Task: estimate the DFT (r2SCAN) result for barium carbonate (R3m, #160).
Answer: electronic permittivity 2.78, ionic permittivity 5.10, refractive index 1.67, birefringence 0.186, reflectance below the gap 0.063 and electronic polarisability 6.65 Å³ per formula unit
Measurements on BaCO3 (aragonite type, Pnma) find a refractive index of 1.62 (average over the principal directions). Measurements on BaCO3 (witherite, Pnma) find a size of the birefringence of 0.148 (single crystal, at 589 nm).

Task: estimate the DFT (r2SCAN) result for calcium metaniobate (C2/m, #12).
Answer: electronic permittivity 3.96, ionic permittivity 11.1, refractive index 1.99, birefringence 0.194, reflectance below the gap 0.110 and electronic polarisability 14.7 Å³ per formula unit
When CaNb2O6 (Pbcn) is measured, the refractive index is 2.07 (along a, alpha index).

Q: What does DFT (r2SCAN) give for FKO₄SSn (P1̄, #2)?
A: The electronic permittivity is 2.73, the ionic permittivity is 9.93, the refractive index is 1.65, the birefringence is 0.104, the reflectance below the gap is 0.061 and the electronic polarisability is 11.6 Å³ per formula unit.

Task: estimate the hybrid DFT (HSE06) result for Ba₃Fe₂Ge₄O₁₄ (C2, #5).
Answer: electronic permittivity 3.47, refractive index 1.86, birefringence 0.082, reflectance below the gap 0.091 and electronic polarisability 36.0 Å³ per formula unit

Task: estimate the DFT (r2SCAN) result for La4Bi2O9 (P1).
Answer: electronic permittivity 4.08, ionic permittivity 13.8, refractive index 2.02, birefringence 0.117, reflectance below the gap 0.114 and electronic polarisability 36.1 Å³ per formula unit

Task: estimate the DFT (r2SCAN) result for silver thioaluminate (R3m, #160) (remark: has imaginary modes).
Answer: electronic permittivity 6.70, refractive index 2.59, birefringence 0.235, reflectance below the gap 0.196, electronic polarisability 11.5 Å³ per formula unit and highest polar longitudinal frequency 484 cm-1
When AgAlS2 (chalcopyrite, I-42d) is measured, the refractive index is 2.3.

Q: What does hybrid DFT (HSE06) give for ClFeO₃Sr₂ (P4/nmm, #129)?
A: The electronic permittivity is 3.86, the refractive index is 1.97, the birefringence is 0.090, the reflectance below the gap is 0.106 and the electronic polarisability is 12.9 Å³ per formula unit.

Task: estimate the hybrid DFT (HSE06) result for Ba₂CuIrO₆ (I4/m, #87).
Answer: electronic permittivity 6.05, refractive index 2.46, birefringence 0.219, reflectance below the gap 0.178 and electronic polarisability 19.9 Å³ per formula unit

Task: estimate the hybrid DFT (HSE06) result for Ba₄F₁₀Sn (I4/m, #87).
Answer: electronic permittivity 2.41, refractive index 1.55, birefringence 0.002, reflectance below the gap 0.047 and electronic polarisability 21.9 Å³ per formula unit

Task: estimate the r2SCAN+U and HSE06 result for BiFeO₆Sr₂ (P2₁/c, #14).
Answer: electronic permittivity 5.20, ionic permittivity 18.0, refractive index 2.28, birefringence 0.047, reflectance below the gap 0.152 and electronic polarisability 18.5 Å³ per formula unit

Task: estimate the DFT (r2SCAN) result for KLi₆O₆Ta (R3̄m, #166).
Answer: electronic permittivity 3.19, ionic permittivity 7.87, refractive index 1.79, birefringence 0.030, reflectance below the gap 0.080 and electronic polarisability 14.0 Å³ per formula unit

Task: estimate the hybrid DFT (HSE06) result for Sm2Ti2O5S2 (I4/mmm).
Answer: electronic permittivity 5.64, refractive index 2.37, birefringence 0.011, reflectance below the gap 0.166 and electronic polarisability 24.4 Å³ per formula unit

Task: estimate the hybrid DFT (HSE06) result for BrErMoO₄ (P1̄, #2).
Answer: electronic permittivity 3.62, refractive index 1.90, birefringence 0.085, reflectance below the gap 0.097 and electronic polarisability 13.5 Å³ per formula unit

Q: What does hybrid DFT (HSE06) give for Ag₂O₄Zn (I4₁/a, #88)?
A: The electronic permittivity is 8.28, the refractive index is 2.88, the birefringence is 0.499, the reflectance below the gap is 0.234 and the electronic polarisability is 13.7 Å³ per formula unit.

Task: estimate the r2SCAN and PBEsol+U result for Ba₃N₂NiO (P4/mmm, #123).
Answer: electronic permittivity 6.60, ionic permittivity 33.9, refractive index 2.57, birefringence 0.122, reflectance below the gap 0.193 and electronic polarisability 23.3 Å³ per formula unit

Q: What does DFT (r2SCAN) give for AgFSrTe (P4/nmm, #129)?
A: The electronic permittivity is 5.67, the ionic permittivity is 7.69, the refractive index is 2.38, the birefringence is 0.285, the reflectance below the gap is 0.167 and the electronic polarisability is 13.2 Å³ per formula unit.

Q: What does DFT (r2SCAN) give for B₆O₁₂SZn₄ (I4̄3m, #217)?
A: The electronic permittivity is 3.26, the ionic permittivity is 4.14, the refractive index is 1.81, the birefringence is 0.000, the reflectance below the gap is 0.082 and the electronic polarisability is 22.7 Å³ per formula unit.

Task: estimate the r2SCAN and r2SCAN+rVV10 result for CdHgS₂ (Pna2₁, #33).
Answer: electronic permittivity 6.98, ionic permittivity 6.24, refractive index 2.64, birefringence 0.006, reflectance below the gap 0.203 and electronic polarisability 16.1 Å³ per formula unit

Q: What does hybrid DFT (HSE06) give for MoO₂Cl₂·H₂O (Pmn2₁, #31)?
A: The electronic permittivity is 3.38, the refractive index is 1.84, the birefringence is 0.243, the reflectance below the gap is 0.087 and the electronic polarisability is 12.7 Å³ per formula unit.

Q: What does hybrid DFT (HSE06) give for AsCuF₇ (Imma, #74)?
A: The electronic permittivity is 1.98, the refractive index is 1.41, the birefringence is 0.057, the reflectance below the gap is 0.029 and the electronic polarisability is 7.42 Å³ per formula unit.

Q: What does r2SCAN+U and HSE06 give for Co₂F₆Sr (P3̄1m, #162)?
A: The electronic permittivity is 2.15, the ionic permittivity is 4.28, the refractive index is 1.47, the birefringence is 0.034, the reflectance below the gap is 0.036 and the electronic polarisability is 8.54 Å³ per formula unit.

Q: What does hybrid DFT (HSE06) give for O₄SrTm₂ (Pnma, #62)?
A: The electronic permittivity is 3.65, the refractive index is 1.91, the birefringence is 0.042, the reflectance below the gap is 0.098 and the electronic polarisability is 11.0 Å³ per formula unit.

Task: estimate the hybrid DFT (HSE06) result for P₂Rb₂Se₆Zn (P1̄, #2).
Answer: electronic permittivity 4.78, refractive index 2.19, birefringence 0.279, reflectance below the gap 0.139 and electronic polarisability 41.7 Å³ per formula unit

Q: What does hybrid DFT (HSE06) give for NiO₇P₂Zn (P2₁/c, #14)?
A: The electronic permittivity is 2.96, the refractive index is 1.72, the birefringence is 0.025, the reflectance below the gap is 0.070 and the electronic polarisability is 11.2 Å³ per formula unit.